DFT results

According to r²SCAN, V5CN4 (R-3m) (pressurized to 3 GPa) has a lattice constant a of 2.898 angstrom, a c-axis length of 35.50 angstrom, a density ρ of 6.227 g/cm³, a mean nearest-neighbor separation of 2.034 angstrom, a shortest N–neighbor distance in the first coordination shell of 2.035 angstrom and a distance from nitrogen to the furthest atom in its first coordination sphere of 2.101 angstrom. At the PBEsol level, MnFePd6 (P4/mmm) (-1.5% biaxial strain parallel to (001)) shows an εzz (z normal to the (001) plane) of 1.902 %. According to rev-vdW-DF2, Sn3GeO4 (Cm) has a cell volume per atom of 17.2 A^3/atom. At the PBEsol level, Ca6As2Cl3Br3 (Pmmm) (-3% biaxial strain parallel to (001)) shows a cell volume per atom of 26.2 A^3/atom. According to PBE, ZrTiN2 (R-3m) (+0.8% biaxial strain parallel to (0001)) has an εzz (z normal to the (0001) plane) of -0.628 %. According to PET-OMat-S+D3(BJ) (machine-learned potential), GaSc5N6 (P-6m2) has a bulk modulus B0 of 165 GPa. Measurements on unstrained Co0.5Pd0.5 (alloy, Fm-3m) find an ordered moment of 1.97 μB (for Co, magnetic diffuse neutron scattering). At the PBE level, CoPd (C2/m) (+1% biaxial strain parallel to (100), zero out-of-plane strain) shows a DOS near EF (about ±0.2 eV) of 1.219 states/eV per atom, a Fermi velocity averaged over the Fermi surface of 2.591 10⁵ m/s, an electron spin polarization in an energy window around EF of -78.31 %, a maximum local spin moment of 1.988 Bohr magnetons, an E_strain of 3.546 meV atom⁻¹ and a half-trace of the in-plane stress tensor (compression negative) of 3.966 GPa. At the PBE level, a sheet of HfZrBi2Br2 (+1% in-plane biaxial strain) shows a DOS near EF (about ±0.2 eV) of 0.511 states/eV per atom, an E_strain of 1.306 meV atom⁻¹ and a mean in-plane 2D stress (positive = tensile) of 0.614 N/m. At the optB88-vdW level, InAlO3 (Imma) (+1% biaxial strain parallel to (010)) shows a theoretical direct gap Eg,dir of 1.650 eV. At the WC level, Ni7Ge2Si2 (P3m1) (remark: doubtful: it includes the strain energy of another functional's geometry) shows an E_f of -0.38 eV atom⁻¹. At the PBEsol level, InAs (P63mc) (lattice parameters set to InSb values) shows a mean nearest-neighbor separation of 2.817 angstrom and a mean As-site bond distance (CN = 4) of 2.823 angstrom. At the PBEsol level, Pd3Bi2S2 (R-3m) shows an E_f of -0.34 eV atom⁻¹. At the PBEsol+D3(BJ) level, CsNS (Amm2) shows a cell volume per atom of 23.0 A^3/atom. At the PBE level, VNbCN (P3m1) shows a cell volume per atom of 10.1 A^3/atom. According to PBE, BiCu2InO4 (P2/m) (remark: doubtful) has a mh* (harmonic average over directions) of 1.366 mₑ. Experiment gives SrTiO3 (Pm-3m) a volume of 11.91 Å³/atom (diffraction). At the PBE+U level, SrTiO3 (Amm2) (remark: doubtful) shows a cell volume per atom of 12.4 A^3/atom. According to PBE, Cd2SiO4 (I-42d) has a cell volume per atom of 14.4 A^3/atom. According to PBEsol, TaNbRu2 (P4/mmm) has an elastic constant C13 of 214.1 GPa, an elastic constant C33 of 357.4 GPa and an elastic constant C44 of 61.84 GPa. According to PBEsol, Ge3SSeTe (P3m1) has a mh* (harmonic average over directions) of 0.140 mₑ, a polycrystalline shear modulus in the Voigt-Reuss-Hill approximation of 29.45 GPa, a modulus of elasticity (Hill average) of 73.54 GPa, an elastic constant C11 of 114.7 GPa and an elastic constant C12 of 27.33 GPa. When CaV2O6 (C2/m) is measured, a = 10.049, b = 3.671, c = 7.033 Å (powder XRD, on the paper's own axes). At the PBEsol level, CaV2O6 (C2/m) (+1% uniaxial strain along [001]) shows a b lattice parameter of 3.622 angstrom, a c-axis length of 7.232 angstrom, a density ρ of 2.992 g/cm³, a mean nearest-neighbor separation of 1.775 angstrom, a shortest O–neighbor distance in the first coordination shell of 1.623 angstrom and a distance from oxygen to the furthest atom in its first coordination sphere of 1.999 angstrom. At the PBE level, ScCuS2 (P3m1) shows a lowest q = 0 optical phonon frequency ν_opt (minus sign if imaginary) of 95.10 1/cm, a one-third of the trace of the high-frequency dielectric tensor of 10.44 and a directionally averaged long-wavelength refractive index of 3.230. At the SevenNet-l3i5 (machine-learned potential) level, La2SiGe (Pmn21) shows an E_f of -0.79 eV atom⁻¹. At the r²SCAN level, Ag2ZnSnS4 (I-4) shows a bulk modulus B0 of 62 GPa. According to MACE-MPA-0 (machine-learned potential), TiHfSi4 (F222) has a cell volume per atom of 15.2 A^3/atom.